How well do first-principles methods describe Lu2Pd2Pb (P4/mbm)?

Volume
- calculated, PBEsol: 20.86 Å³/atom
- calculated, PBE: 21.91 Å³/atom
- calculated, WC: 20.93 Å³/atom
- calculated, r²SCAN+rVV10: 20.94 Å³/atom
- calculated, r2SCAN: 21.28 Å³/atom
- calculated, PET-OMat-S (machine-learned potential): 21.73 Å³/atom
- experiment: 21.07 Å³/atom (diffraction)

Lattice constant a
- calculated, r2SCAN: 7.716 Å
- calculated, PBEsol: 7.669 Å
- experiment: 7.693 Å (diffraction)

Lattice constant c
- calculated, PBEsol: 3.547 Å
- calculated, r2SCAN: 3.595 Å
- experiment: 3.56 Å (diffraction)